Calculated properties

LiNaMoSe4 [I-4]; PBEsol; atomic volume: 31.0 Å³ per atom
Al2In2NP3 [Pmm2, No. 25], [010] axis strained uniaxially by +3%; PET-OMAD-S (machine-learned potential); atomic volume: 20.0 Å³ per atom
NbTaSi2C4 [P3m1, No. 156]; HSE06 (remark: without LO-TO splitting); highest optical phonon frequency at Γ: 746 cm-1
BaMn2Pb2 [Fmmm]; PBEsol; average DOS within approximately ±0.4 eV of the Fermi level: 0.707 states/eV per atom; spin polarization near EF: -28.79 %; frequency of the highest optical mode at Γ in the computed cell: 181.7 cm-1; max. atomic spin moment ms: 3.867 Bohr magnetons
RhTi [Cmmm, No. 65]; r2SCAN; enthalpy of formation: -0.82 eV/atom [experimental value: RhTi (phase not stated): formation enthalpy -143 kJ/mol (calorimetry at 1400 K, high-temperature mixing calorimetry)]
HgRa2SeO6 [Fm-3m, No. 225]; HSE06; lowest ω_opt(Γ) (< 0 if imaginary): 62.86 cm-1
AuFeSr2P2 [P-6m2, No. 187]; PBEsol (remark: not the ground state); density ρ: 6.322 g/cm^3; average nearest-neighbor distance ⟨dNN⟩: 2.650 Å; a-axis length: 4.115 Å; lattice parameter c: 8.778 Å; Fe-site bond length averaged over the 3 nearest neighbours: 2.376 Å
Al2Ga2PSb3 [Pmm2, No. 25], using the Ga2Al2PAs3 cell parameters; HSE06; calculated Eg (direct): 0.803 eV
TiCrSi3C5 [P3m1, No. 156], +1% equibiaxial strain in (0001), other strain components zero; HSE06; magnetic moment per atom: 0.20 μB/atom
ZnS (zinc sulfide) [P3m1, No. 156], +2% equibiaxial strain in (11-20), other strain components zero; Stillinger-Weber (force field); strain energy: 7.553 meV atom⁻¹; mean biaxial stress (tension positive): 2.914 GPa
NbTiPb2O6 [P4/mmm, No. 123], +2% equibiaxial strain in (001), other strain components zero; HISS; lowest ω_opt(Γ) (< 0 if imaginary): -75.53 cm-1
In5N4As [I-4m2, No. 119]; N12; average DOS within approximately ±0.2 eV of the Fermi level: 0.144 states/eV per atom
AlMgNS [P4/mmm, No. 123]; r2SCAN; electron effective mass: 0.13 m_0
CaLaCu2As2 [P-3m1]; PBEsol; bulk elastic modulus: 81 GPa
h-boron nitride, +1.5% [1-100]/[0001] shear strain; rVV10 (remark: doubtful: the differences between the cells may be largely numerical noise or rounding; without LO-TO splitting); highest optical phonon frequency at Γ: 1325 cm-1 [experimental value: unstrained BN (hexagonal layered (h-BN), P63/mmc): highest zone-centre phonon 1365 cm⁻¹ (powder, Raman spectroscopy)]
Zr2HfSc3P6 [C2/m, No. 12]; N12; average DOS within approximately ±0.4 eV of the Fermi level: 0.339 states/eV per atom
InAlLa2O6 [P21/c, No. 14]; PBEsol; electron effective mass: 0.58 m_0
RbCsSb2F8 [C2, No. 5]; SevenNet-l3i5+D3(BJ) (machine-learned potential) (remark: doubtful: it relaxed to a cell whose proportions differ from the given one's by over 8%); atomic volume: 19.7 Å³ per atom
PtZnO3 [R3c, No. 161]; HSE06; calculated bandgap: 2.46 eV
MgLaZn2Cd [I-4m2]; PBEsol; enthalpy of formation: -0.27 eV/atom
B4P2BiSb [P-4m2]; PBEsol; bulk elastic modulus: 125 GPa
ZnN6 [C2, No. 5], (001) biaxial strain, ε = -1.6%; r2SCAN; lowest ω_opt(Γ) (< 0 if imaginary): 45.73 cm-1; one-third of the trace of the high-frequency dielectric tensor: 2.976; orientationally averaged refractive index in the long-wavelength limit: 1.725
Zr2Lu3N4 [P-3m1, No. 164], using the Y3Zr2N4 cell parameters; r2SCAN; average DOS within approximately ±0.2 eV of the Fermi level: 0.391 states/eV per atom
L12 Rh3Ti, +3% [001] uniaxial strain, lateral dimensions fixed; rSCAN; average DOS within approximately ±0.2 eV of the Fermi level: 0.918 states/eV per atom; average band velocity magnitude at EF: 4.078 10⁵ m/s; strain energy: 13.97 meV atom⁻¹; longitudinal stress in uniaxial tension (+) or compression (−): 10.50 GPa
Ru10SiGe [C2/m, No. 12]; LDA; calculated bandgap: 0.00 eV
Cu4PtHf [F-43m, No. 216]; PET-OMat-S (machine-learned potential); isotropic shear modulus μ (Hill approximation): 63.13 GPa; Hill-averaged Young's modulus: 167.7 GPa; elastic tensor component C11: 250.2 GPa; elastic tensor component C12: 118.6 GPa; elastic tensor component C44: 61.41 GPa; polycrystalline Poisson's ratio ν (Hill average): 0.328
Nb4C2SeSTe2 [Cm], +1% biaxial strain in the (100) plane; r2SCAN+D3(BJ); maximum first-shell bond length around selenium: 2.625 Å; out-of-plane strain normal to (100): -0.501 %
GaInSc2N4 [P2/m, No. 10]; PBEsol; atomic volume: 11.1 Å³ per atom
SnSrNaK [F-43m, No. 216]; PET-OMat-S (machine-learned potential); isotropic shear modulus μ (Hill approximation): 11.45 GPa; Hill-averaged Young's modulus: 28.42 GPa; elastic tensor component C11: 30.95 GPa; elastic tensor component C12: 11.94 GPa; elastic tensor component C44: 12.97 GPa; polycrystalline Poisson's ratio ν (Hill average): 0.241
AlGaSe3 [Cc, No. 9], using the GaAlS3 cell parameters; r2SCAN; average nearest-neighbor distance ⟨dNN⟩: 2.325 Å; average distance from the Se site to the atoms in its nearest-neighbour shell: 2.365 Å
rock-salt tantalum carbide [Fm-3m, No. 225], (110) biaxial strain, ε = -0.5%; PET-OMat-S (machine-learned potential); strain energy: 1.033 meV atom⁻¹; mean biaxial stress (tension positive): -3.002 GPa
cubic FeBaO3; r2SCAN; a-axis length: 3.939 Å; density ρ: 6.552 g/cm^3; average nearest-neighbor distance ⟨dNN⟩: 2.133 Å; avg. distance from Ba to its 12 NNs: 2.785 Å [experimental value: a = 3.97 Å (cubic perovskite, powder); FeBaO3 (perovskite type): density 6.303 g/cm³ (X-ray cell volume)]